Calculated properties

MgGa6Al in P4/mmm by HSEsol -> lowest optical phonon at the zone centre (negative if imaginary) 38.84 cm⁻¹
ZnMgCu$_{7}$Ca$_{3}$ in R-3m, R-3m-ordered, unlike-pair fraction 0% by PET-OMat-S (machine-learned potential) -> volume 17.4 Å³ per atom
Cu$_{2}$Cd$_{3}$Ca$_{2}$ in C2/m by DFT (r2SCAN) -> shortest distance from Cd to its first shell of neighbours 2.680 Å, longest distance from Cd to its first shell of neighbours 3.415 Å
Zn$_{2}$Si$_{2}$P$_{3}$Sb in C2 by PBEsol+D3 -> electron effective mass 0.26 electron masses
GaCd$_{2}$AgSe$_{4}$ in Cm, (010) in-plane biaxial strain of -1% by DFT (PBEsol) -> energy relative to the unstrained cell 1.273 meV/atom, mean in-plane stress, positive in tension -0.681 GPa
In$_{2}$ZnAg in R-3m, (0001) in-plane biaxial strain of +2.4% by DFT (r2SCAN) -> density of states within about 0.2 eV of the Fermi level 0.322 states/eV per atom, energy relative to the unstrained cell 4.783 meV/atom, mean in-plane stress, positive in tension 1.411 GPa
Pb6CdSTe6 in R3m by PET-MAD-S 1.6 (machine-learned potential) -> shear modulus (Hill average) 18.55 GPa, Young's modulus (Hill average) 48.52 GPa, elastic constant C11 62.87 GPa, elastic constant C12 30.33 GPa, elastic constant C13 32.71 GPa, elastic constant C33 61.22 GPa
Ni2Co7 in Immm, +1% biaxial strain in the (100) plane by SevenNet-0 (machine-learned potential) -> volume 11.0 Å³ per atom
VKCl$_{6}$ in F-43m, under uniaxial strain of +2% in the [111] direction, other dimensions fixed by RS-DDH -> calculated smallest direct gap 2.864 eV
GaTi$_{4}$C$_{2}$Se in P-6m2 by DFT (PBEsol) -> lowest optical phonon at the zone centre (negative if imaginary) 101.0 cm⁻¹
C36H32O4 in P-1, at 2 GPa by HSE06+D3(BJ) -> calculated band gap 4.15 eV
C$_{28}$H$_{26}$Sn$_{2}$ in P-1 by PBEsol+D3(BJ) -> electron effective mass 3.03 electron masses
ordered Zr$_{0.5}$Ti$_{0.5}$Co in Fm-3m by PET-OMat-S (machine-learned potential) (remark: without LO-TO splitting) -> highest zone-center phonon 229 cm⁻¹
AsOFCl$_{2}$ in P2$_{1}$/c, at p = 4 GPa by PET-OMat-S+D3(BJ) (machine-learned potential) -> volume 18.5 Å³ per atom
BiInCu$_{2}$ in P4mm, cell parameters taken from Ni$_{2}$InBi by DFT (PBEsol) -> density of states within about 0.2 eV of the Fermi level 0.317 states/eV per atom, mean Fermi velocity 10.02 10⁵ m/s
beta-HgS in F-43m, under uniaxial strain of -2.4% in the [111] direction by rSCAN -> volume 26.0 Å³ per atom; vs experimental value: unstrained HgS (F-43m): volume 25.05 Å³/atom (diffraction)
WMoSSe2Te in P3m1, -2% biaxial strain in the (0001) plane by HSE06+D3(BJ) -> calculated band gap 0.00 eV
YFeIn in C2/m by r²SCAN+rVV10 (remark: doubtful: it includes the strain energy of another functional's geometry) -> formation energy -0.19 eV per atom
In$_{2}$O$_{3}$ in C2/m, (001) in-plane biaxial strain of +1.5% by DFT (PBEsol) -> electron effective mass 0.12 electron masses; vs experimental value: unstrained In2O3 (cubic, Ia-3): electron mass 0.3 m_e
SnClF$_{3}$ in Cmcm, at p = 3 GPa by r²SCAN+D3(BJ) -> density 4.283 g/cm³, mean distance to the nearest neighbour 2.005 Å, mean distance from the Sn site to its 3 nearest neighbours 1.967 Å
PbB$_{2}$O$_{3}$F$_{2}$ in P31m by hybrid DFT (HSE06) -> calculated band gap 6.84 eV
Sr2YTaO6 in P21/c, at 12 GPa by HSE06+BSE -> binding energy of the lowest direct exciton 0.707 eV, energy of the lowest bright exciton 5.117 eV, refractive index at 589 nm with excitons 2.115
Mg5Zr4 in I4/mmm by TASK -> density of states within about 0.2 eV of the Fermi level 0.505 states/eV per atom
PtLuCd$_{2}$ in Cmcm by PET-OMat-S (machine-learned potential) -> shear modulus (Hill average) 27.74 GPa, Young's modulus (Hill average) 74.75 GPa, Poisson's ratio (Hill average) 0.347, longitudinal speed of sound in a polycrystal 3.227 km/s, transverse speed of sound in a polycrystal 1.561 km/s, elastic Debye temperature 187.3 K